Simulation summary

Task: estimate the G0W0 from r2SCAN result for KAsSe<sub>2</sub> [#9] (r2SCAN+rVV10 optimized structure).
Answer: calculated smallest direct band-gap energy E<sub>g</sub>,dir 2.93 eV

Task: estimate the CAM-B3LYP result for SrMg<sub>3</sub>SiN<sub>4</sub> [#88] (geometry optimized with r2SCAN).
Answer: calculated smallest direct band-gap energy E<sub>g</sub>,dir 7.30 eV

Task: estimate the HSEsol result for Ca2MgSi2O7 [P-421m].
Answer: calculated smallest direct band-gap energy E<sub>g</sub>,dir 6.73 eV

Q: What does AM05 give for rocksalt CsF [#225]?
A: The calculated smallest direct band-gap energy E<sub>g</sub>,dir is 5.78 eV.

Task: estimate the HSE06+D3 result for BaFeSi<sub>4</sub>O<sub>10</sub> [#130] (remark: D3 may have made this false).
Answer: calculated smallest direct band-gap energy E<sub>g</sub>,dir 4.40 eV

Q: What does DD-r2SCANH with spin-orbit coupling give for Ag<sub>2</sub>GeS<sub>3</sub> [#36] (geometry optimized with r2SCAN)?
A: The calculated smallest direct band-gap energy E<sub>g</sub>,dir is 1.96 eV.
Experiment gives it a smallest direct gap of 2.13 eV (powder, UV-vis diffuse reflectance).

Q: What does CAM-B3LYP give for LiSrAl<sub>3</sub>N<sub>4</sub> [#2] (geometry optimized with r2SCAN)?
A: The calculated smallest direct band-gap energy E<sub>g</sub>,dir is 7.54 eV.

Task: estimate the B3LYP result for ZrSiO<sub>4</sub> [#141] (geometry optimized with r2SCAN).
Answer: calculated smallest direct band-gap energy E<sub>g</sub>,dir 6.99 eV

Q: What does HSE06 with spin-orbit coupling give for Rb<sub>3</sub>Ti<sub>3</sub>O(PO<sub>4</sub>)<sub>3</sub>(P<sub>2</sub>O<sub>7</sub>) [#29] (geometry optimized with r2SCAN)?
A: The calculated smallest direct band-gap energy E<sub>g</sub>,dir is 4.39 eV.
Experimentally, Rb3Ti3O(PO4)3(P2O7) (Pca21) has a band gap of 3.54 eV (orthorhombic, UV-Vis diffuse reflectance).

Q: What does SCAN give for lacunar spinel GaMo<sub>4</sub>S<sub>8</sub> [#216]?
A: The calculated smallest direct band-gap energy E<sub>g</sub>,dir is 0.46 eV.

Q: What does hybrid DFT (HSE06) give for NaGe<sub>3</sub>P<sub>3</sub> [#26] (geometry optimized with r2SCAN)?
A: The calculated smallest direct band-gap energy E<sub>g</sub>,dir is 2.07 eV.

Q: What does QSGW give for rocksalt SrS (r2SCAN+rVV10 optimized structure)?
A: The calculated smallest direct band-gap energy E<sub>g</sub>,dir is 5.63 eV.
In experiments on it, the smallest direct gap is 4.83 eV (NaCl type, single crystal, 2 K, direct gap at X point).

Q: What does r2SCAN0 give for chalcopyrite AgGaSe<sub>2</sub>?
A: The calculated smallest direct band-gap energy E<sub>g</sub>,dir is 2.41 eV.
In the lab, AgGaSe2 (I-42d) shows a band gap of 1.8 eV.

Q: What does DFT-PBE give for LiYF<sub>4</sub> [#88]?
A: The calculated smallest direct band-gap energy E<sub>g</sub>,dir is 7.97 eV.
As measured, LiYF4 (I41/a) has an optical gap of 10.5 eV (host band transition energy).

Task: estimate the hybrid DFT (HSE06) result for ZnTe [#216] (r2SCAN+rVV10 optimized structure).
Answer: calculated smallest direct band-gap energy E<sub>g</sub>,dir 2.32 eV
In experiments on it, the band gap is 2.25 eV (sphalerite, at Γ).

Task: estimate the r2SCAN0 result for NaI [Fm-3m].
Answer: calculated smallest direct band-gap energy E<sub>g</sub>,dir 5.83 eV
As measured, it has a band gap of 5.8 eV.

Q: What does HISS give for CaI2 [P-3m1] (on the r2SCAN+rVV10 structure)?
A: The calculated smallest direct band-gap energy E<sub>g</sub>,dir is 5.63 eV.

Task: estimate the an optimally tuned hybrid with spin-orbit coupling result for B2 TlBr (r2SCAN+rVV10 optimized structure).
Answer: calculated smallest direct band-gap energy E<sub>g</sub>,dir 2.78 eV
When it is measured, the smallest direct gap is 3.05 eV (optical).

Task: estimate the LC-ωPBE result for rock-salt SmTe [Fm-3m] (4f electrons in the valence, on the r2SCAN+U structure).
Answer: calculated smallest direct band-gap energy E<sub>g</sub>,dir 5.90 eV
Experiment gives it a band gap of 0.63 eV (cubic, 4f-5d transition).

Q: What does G0W0 from r2SCAN give for Bi12TiO20 [I23] (on the r2SCAN structure)?
A: The calculated smallest direct band-gap energy E<sub>g</sub>,dir is 4.13 eV.

Q: What does r2SCAN0 give for Cd<sub>4</sub>As<sub>2</sub>Br<sub>3</sub> [#205] (r2SCAN+rVV10 optimized structure)?
A: The calculated smallest direct band-gap energy E<sub>g</sub>,dir is 2.76 eV.

Q: What does rev-vdW-DF2 give for body-centered cubic Ag<sub>3</sub>PO<sub>4</sub>?
A: The calculated smallest direct band-gap energy E<sub>g</sub>,dir is 0.26 eV.

Task: estimate the r2SCAN+D3 result for Ag<sub>5</sub>IO<sub>6</sub> [#167].
Answer: calculated smallest direct band-gap energy E<sub>g</sub>,dir 0.38 eV
In experiments on it, the band gap is 1.4 eV (optical).

Task: estimate the optB86b-vdW result for Pb<sub>3</sub>Bi(PO<sub>4</sub>)<sub>3</sub> [#9].
Answer: calculated smallest direct band-gap energy E<sub>g</sub>,dir 3.81 eV